Computed values

- Ti2Ru3Al (space group #123): MS2 density of states within about 0.2 eV of the Fermi level 0.396 states/eV per atom
- Ti2S3 (space group C2/m): r2SCAN meta-GGA mean distance from the Ti site to its 6 nearest neighbours 2.448 Å
- LuMoO4I (space group #12): B3LYP elastic Debye temperature 266.2 K
- Ti2MoNi (space group #123): SevenNet-0 (machine-learned potential) lowest optical phonon at the zone centre (negative if imaginary) 99.41 cm⁻¹
- Ag2NaAsSe4 (space group #82), in the Ag2CuAsSe4 lattice: r2SCAN meta-GGA (remark: without LO-TO splitting) highest zone-center phonon 293 cm-1
- Ge2Sn5Si (space group Cmm2): DFT (PBEsol) (remark: without LO-TO splitting) highest zone-center phonon 334 cm-1
- LiNbO2 (space group P63/mmc), +1% uniaxial strain along [11-20]: HSE06 hybrid DFT computed smallest direct gap 2.282 eV
- AgCu2Pt (space group #119): EAM (force field) (remark: without LO-TO splitting) highest zone-center phonon 225 cm-1
- Ag2CdSiSSe3 (space group Cm), +2% biaxial strain in the (001) plane: r2SCAN meta-GGA lowest optical phonon at the zone centre (negative if imaginary) 29.83 cm⁻¹
- BaCd3Te4 (space group #123): rev-vdW-DF2 lowest optical phonon at the zone centre (negative if imaginary) -52.15 cm⁻¹
- HfRuCuSi2 (space group #119): DFT (PBEsol) volume 14.4 Å³/atom
- Li2TlP (space group #225): mTASK hole mass (harmonic mean over directions) 0.065 m_e
- β-Ga2Se3 (space group Cc), +1.6% biaxial strain in the (001) plane, other dimensions held: HSE06 hybrid DFT computed band gap 2.05 eV [measured: unstrained Ga2Se3 (β, Cc): band gap = 1.98 eV (300 K, indirect, optical absorption)]
- Nb2B (space group #166): HSE12s volume 14.1 Å³/atom
- La4AlGa3 (space group #8), biaxially strained by +2% in the (001) plane: DFT (PBEsol) lowest optical phonon at the zone centre (negative if imaginary) 59.21 cm⁻¹
- Pb2TiNbO6 (space group #123), biaxially strained by +2% in the (001) plane: r²SCAN+rVV10+SOC density of states within about 0.2 eV of the Fermi level 0.303 states/eV per atom, energy relative to the unstrained cell 11.28 meV/atom, mean in-plane stress, positive in tension 6.768 GPa
- BaMg6Al2 (space group #123): HSE06 hybrid DFT (remark: doubtful) density of states within about 0.2 eV of the Fermi level 0.322 states/eV per atom
- SnPb5Se6 (space group #162): HISS volume 29.1 Å³/atom
- Pd2AuIn4 (space group C2/m): DFT (PBEsol) bulk modulus 92 GPa
- Ba4Cd (space group #2): HSE06 hybrid DFT density of states within about 0.4 eV of the Fermi level 1.095 states/eV per atom, highest zone-centre vibration of the computed cell 83.81 cm⁻¹
- Cu2AlGaS2Se2 (space group #5): Hartree-Fock highest zone-centre vibration of the computed cell 431.2 cm⁻¹, energy of mixing from CuAlSSe and CuGaSSe in the I212121 structure 0.526 meV/atom
- Pt7Ag (space group #225), in the Pt7Ni lattice: HSE06 hybrid DFT computed band gap 0.00 eV
- Ra2LaPO6 (space group Fm-3m): B1WC computed smallest direct gap 5.893 eV
- ScTi5W2Zn4 (space group #139): PET-OMat-S (machine-learned potential) volume 16.5 Å³/atom
- Zr2InMg (space group P4/mmm): PET-OMAD-S (machine-learned potential) (remark: without LO-TO splitting) highest zone-center phonon 279 cm-1
- In3TiAl2Sb6 (space group #25): HISS magnetic moment 0.08 μB/atom
- Na4ZnSb2 (space group #166): PET-OMAD-S (machine-learned potential) volume 31.5 Å³/atom
- LuSbO4 (space group #65): HSE06 hybrid DFT electron effective mass 0.30 m_e
- FeCoS2 (space group #115): RPA@PBEsol (remark: doubtful: it includes the strain energy of another functional's geometry) formation energy -0.43 eV/atom
- In2GaBSb2As2 (space group #25): HSE06 hybrid DFT computed band gap 0.00 eV
- TiNbN2 (space group #51): r2SCAN meta-GGA electron-phonon coupling constant λ 0.586, electrons' mean free path at 300 K 3.770 nm
- Bi2O3 (space group R-3c): PET-OMat-S+D3(BJ) (machine-learned potential) volume 16.1 Å³/atom [measured: Bi2O3 (P-421c): volume = 16.91 Å³/atom (diffraction)]